Calculated properties

When N2VZr [P4/mmm, No. 123] (+0.75% uniaxial deformation along [110]) is calculated with PBEsol, the unit cell dimension a is 3.092 Å, the cell length c is 4.359 Å, the ρ is 6.782 g cm⁻³, the average nearest-neighbor distance is 2.177 Å, the shortest V–neighbor distance in the first coordination shell is 2.177 Å and the longest V–X distance (X = first-shell neighbor) is 2.196 Å. When ClKPTi [R3m, No. 160] (-4.5% uniaxial deformation along [0001]) is calculated with PBEsol, the unit cell dimension a is 3.755 Å, the cell length c is 21.02 Å, the ρ is 2.976 g cm⁻³, the average nearest-neighbor distance is 2.652 Å, the shortest Cl–neighbor distance in the first coordination shell is 2.731 Å and the longest Cl–X distance (X = first-shell neighbor) is 2.731 Å. We ran PBE on Sr2TiPbO6 [Amm2] (at 3 GPa) and found that its unit cell dimension a is 8.057 Å, its length of lattice vector b is 5.856 Å, its cell length c is 5.939 Å, its ρ is 6.238 g cm⁻³, its average nearest-neighbor distance is 2.072 Å and its shortest Sr–neighbor distance in the first coordination shell is 2.586 Å. We ran PBE+D3(BJ) on Mo2Se3Te [P3m1, No. 156] ((0001) in-plane biaxial strain of -3%) and found that its unit cell dimension a is 3.231 Å, its cell length c is 13.13 Å, its ρ is 7.780 g cm⁻³, its average nearest-neighbor distance is 2.545 Å, its shortest Mo–neighbor distance in the first coordination shell is 2.509 Å and its longest Mo–X distance (X = first-shell neighbor) is 2.694 Å. When CdCuO4Pb2 [P4mm, No. 99] (at 1 GPa) is calculated with rev-vdW-DF2, the unit cell dimension a is 3.996 Å, the cell length c is 8.301 Å, the ρ is 8.197 g cm⁻³, the average nearest-neighbor distance is 2.192 Å and the average nearest-neighbor distance at the 4-coordinate Pb site is 2.338 Å. When Br12PtRb4Ti [P-3m1, No. 164] is calculated with PBEsol, the unit cell dimension a is 7.262 Å, the cell length c is 12.65 Å, the ρ is 4.436 g cm⁻³ and the average nearest-neighbor distance is 2.725 Å. When ReS4W [Cm, No. 8] ((100) in-plane biaxial strain of +3%) is calculated with r2SCAN+D3(BJ), the unit cell dimension a is 12.18 Å, the length of lattice vector b is 3.258 Å, the cell length c is 5.666 Å, the ρ is 7.457 g cm⁻³, the average nearest-neighbor distance is 2.393 Å and the shortest W–neighbor distance in the first coordination shell is 2.405 Å. When MoNbS8Sn2 [Pmm2, No. 25] is calculated with PBE+D3(BJ), the unit cell dimension a is 3.414 Å, the length of lattice vector b is 11.62 Å, the cell length c is 6.171 Å, the ρ is 4.629 g cm⁻³, the average nearest-neighbor distance is 2.472 Å and the shortest Nb–neighbor distance in the first coordination shell is 2.471 Å. When NbSe4V [P-6m2, No. 187] is calculated with rev-vdW-DF2, the unit cell dimension a is 3.400 Å, the cell length c is 12.30 Å, the ρ is 6.197 g cm⁻³ and the average nearest-neighbor distance is 2.553 Å. When IrMn [C2/m, No. 12] ((001) in-plane biaxial strain of +0.75%) is calculated with PBEsol, the unit cell dimension a is 4.647 Å, the length of lattice vector b is 2.703 Å, the cell length c is 4.471 Å, the ρ is 15.58 g cm⁻³, the average nearest-neighbor distance is 2.606 Å and the shortest Ir–neighbor distance in the first coordination shell is 2.606 Å. When Ni [Fm-3m] is calculated with PBE, the unit cell dimension a is 3.516 Å, the ρ is 8.965 g cm⁻³ and the average nearest-neighbor distance is 2.487 Å. Measurements on Ni (Fm-3m) find a = 3.52 Å (fcc, 298 K) and a density of 8.902 g/cm³ (99.95% pure). When AsGa3P2 [P3m1, No. 156] (at 8 GPa) is calculated with PBEsol, the unit cell dimension a is 3.789 Å, the cell length c is 9.282 Å, the ρ is 4.979 g cm⁻³, the average nearest-neighbor distance is 2.304 Å, the shortest Ga–neighbor distance in the first coordination shell is 2.288 Å and the longest Ga–X distance (X = first-shell neighbor) is 2.375 Å. When Mo3VSe4Te4 [Cm] (+1% uniaxial strain along [100]) is calculated with r2SCAN+rVV10, the unit cell dimension a is 27.91 Å, the length of lattice vector b is 3.432 Å, the cell length c is 5.954 Å, the ρ is 6.929 g cm⁻³, the average nearest-neighbor distance is 2.582 Å and the shortest Se–neighbor distance in the first coordination shell is 2.493 Å. We ran PBE on Ge2Ni3PtSi2 [P4mm, No. 99] and found that its unit cell dimension a is 3.309 Å, its cell length c is 9.789 Å, its ρ is 8.869 g cm⁻³, its average nearest-neighbor distance is 2.385 Å, its shortest Pt–neighbor distance in the first coordination shell is 2.459 Å and its longest Pt–X distance (X = first-shell neighbor) is 2.861 Å. When B2NP [P-6m2] is calculated with PBE+D3(BJ), the unit cell dimension a is 2.911 Å, the cell length c is 7.156 Å, the ρ is 2.106 g cm⁻³ and the average nearest-neighbor distance is 1.681 Å. When Pb2S2SeSn2Te [Pmm2, No. 25] is calculated with PBE, the unit cell dimension a is 4.282 Å, the length of lattice vector b is 6.154 Å, the cell length c is 18.25 Å, the ρ is 6.371 g cm⁻³, the average nearest-neighbor distance is 2.898 Å and the shortest Se–neighbor distance in the first coordination shell is 3.005 Å. When scheelite-type INaO4 is calculated with PBEsol, the unit cell dimension a is 5.340 Å, the cell length c is 11.72 Å, the ρ is 4.250 g cm⁻³ and the average nearest-neighbor distance is 1.914 Å. Experiment gives INaO4 (I41/a) a = 5.32, c = 11.93 Å (scheelite type) and a density of 4.17 g/cm³. When O3TiY [P3m1, No. 156] (at 5 GPa) is calculated with PBE, the unit cell dimension a is 3.468 Å, the cell length c is 5.599 Å, the ρ is 5.261 g cm⁻³, the average nearest-neighbor distance is 2.117 Å, the shortest O–neighbor distance in the first coordination shell is 2.012 Å and the longest O–X distance (X = first-shell neighbor) is 2.908 Å. We ran r2SCAN+rVV10 on B2O3 [R-3c] (+2% biaxial strain in the (0001) plane) and found that its unit cell dimension a is 4.447 Å, its cell length c is 17.57 Å, its ρ is 2.306 g cm⁻³, its average nearest-neighbor distance is 1.375 Å, its shortest B–neighbor distance in the first coordination shell is 1.375 Å and its longest B–X distance (X = first-shell neighbor) is 1.375 Å. When unstrained B2O3 (amorphous, vitreous) is measured, the density is 1.8766 g/cm³ (273 K). When Cu6AlGe [Pmm2] (+1% biaxial strain in the (100) plane) is calculated with PBEsol, the unit cell dimension a is 4.132 Å, the length of lattice vector b is 5.222 Å, the cell length c is 4.536 Å, the ρ is 8.159 g cm⁻³, the average nearest-neighbor distance is 2.552 Å and the shortest Cu–neighbor distance in the first coordination shell is 2.546 Å. We ran PBEsol on CrO12W3 [P4mm, No. 99] (at 4 GPa) (remark: doubtful) and found that its unit cell dimension a is 7.360 Å, its cell length c is 3.905 Å, its ρ is 6.245 g cm⁻³, its average nearest-neighbor distance is 1.777 Å and its average nearest-neighbor distance at the 5-coordinate Cr site is 1.759 Å. We ran rev-vdW-DF2 on BiGe2SbSe5 [R3m, No. 160] ((0001) in-plane biaxial strain of -0.5%) and found that its unit cell dimension a is 3.994 Å, its cell length c is 51.03 Å, its ρ is 6.155 g cm⁻³, its average nearest-neighbor distance is 2.764 Å, its shortest Sb–neighbor distance in the first coordination shell is 2.827 Å and its longest Sb–X distance (X = first-shell neighbor) is 2.961 Å. When polar orthorhombic zirconium(IV) oxide is calculated with PBE, the unit cell dimension a is 5.324 Å, the length of lattice vector b is 5.102 Å, the cell length c is 5.130 Å, the ρ is 5.873 g cm⁻³ and the average nearest-neighbor distance is 2.077 Å. In experiments on ZrO2 (Pca21), a = 5.26, b = 5.068, c = 5.077 Å (diffraction, on the paper's own axes). In experiments on ZrO2 (phase not stated), the density is 6.1 g/cm³ (ceramic, hot isostatically pressed). We ran PBE on NaBiO2 [R-3m] (+1.5% biaxial strain in the (10-10) plane) and found that its unit cell dimension a is 3.534 Å, its cell length c is 17.46 Å, its ρ is 6.884 g cm⁻³, its average nearest-neighbor distance is 2.463 Å, its shortest Bi–neighbor distance in the first coordination shell is 2.436 Å and its longest Bi–X distance (X = first-shell neighbor) is 2.452 Å. When In3Na5O4 [C2/m, No. 12] is calculated with PBE, the unit cell dimension a is 8.472 Å, the length of lattice vector b is 8.506 Å, the cell length c is 6.515 Å, the ρ is 3.871 g cm⁻³, the average nearest-neighbor distance is 2.269 Å and the ∠(a, c) of the conventional cell is 107.0 deg. When BiSb3SeTe5 [R3m, No. 160] is calculated with PBE+D3(BJ), the unit cell dimension a is 4.263 Å, the cell length c is 59.26 Å, the ρ is 6.899 g cm⁻³, the average nearest-neighbor distance is 3.009 Å, the shortest Bi–neighbor distance in the first coordination shell is 2.896 Å and the longest Bi–X distance (X = first-shell neighbor) is 3.212 Å. When BiSe4Ta [P-6m2, No. 187] ((0001) in-plane biaxial strain of +0.75%) is calculated with PBE+D3(BJ), the unit cell dimension a is 3.583 Å, the cell length c is 13.13 Å, the ρ is 8.030 g cm⁻³, the average nearest-neighbor distance is 2.755 Å, the shortest Bi–neighbor distance in the first coordination shell is 2.876 Å and the longest Bi–X distance (X = first-shell neighbor) is 2.876 Å. We ran PBE on In2Ga2PSbAs2 [C2] (+0.5% uniaxial strain along [010]) and found that its unit cell dimension a is 13.30 Å, its length of lattice vector b is 6.071 Å, its cell length c is 6.031 Å, its ρ is 5.115 g cm⁻³, its average nearest-neighbor distance is 2.513 Å and its shortest P–neighbor distance in the first coordination shell is 2.409 Å. We ran LDA on divanadium pentoxide [Pmmn, No. 59] (+1% uniaxial deformation along [100]) and found that its unit cell dimension a is 3.562 Å, its length of lattice vector b is 11.57 Å, its cell length c is 3.955 Å, its ρ is 3.706 g cm⁻³, its average nearest-neighbor distance is 1.693 Å and its shortest O–neighbor distance in the first coordination shell is 1.592 Å. Experimentally, V2O5 (alpha, orthorhombic layered, Pmmn) has a = 11.512, b = 4.371, c = 3.564 Å (Pmnm setting, X-ray diffraction, on the paper's own axes). Experimentally, unstrained V2O5 (orthorhombic, Pmmn) has a density of 3.36 g/cm³. When C8MoSi7 [R3m, No. 160] (at 6 GPa) is calculated with PBE, the unit cell dimension a is 3.074 Å, the cell length c is 61.71 Å, the ρ is 3.835 g cm⁻³, the average nearest-neighbor distance is 1.886 Å, the shortest Si–neighbor distance in the first coordination shell is 1.875 Å and the longest Si–X distance (X = first-shell neighbor) is 1.898 Å. When beryllium [P63/mmc, No. 194] ((0001) in-plane biaxial strain of +0.8%) is calculated with PBEsol, the unit cell dimension a is 2.277 Å, the cell length c is 3.546 Å, the ρ is 1.881 g cm⁻³, the average nearest-neighbor distance is 2.207 Å, the shortest Be–neighbor distance in the first coordination shell is 2.207 Å and the longest Be–X distance (X = first-shell neighbor) is 2.277 Å. Experimentally, unstrained Be (α, P63/mmc) has a density of 1.85 g/cm³. Experimentally, unstrained Be (α, hcp (A3), P63/mmc) has a = 2.29, c = 3.61 Å. When a two-dimensional structure of BiSbTe3 is calculated with PBEsol, the unit cell dimension a is 4.291 Å, the length of lattice vector b is 7.442 Å, the average nearest-neighbor distance is 3.014 Å and the out-of-plane distance between the outermost atoms is 7.440 Å.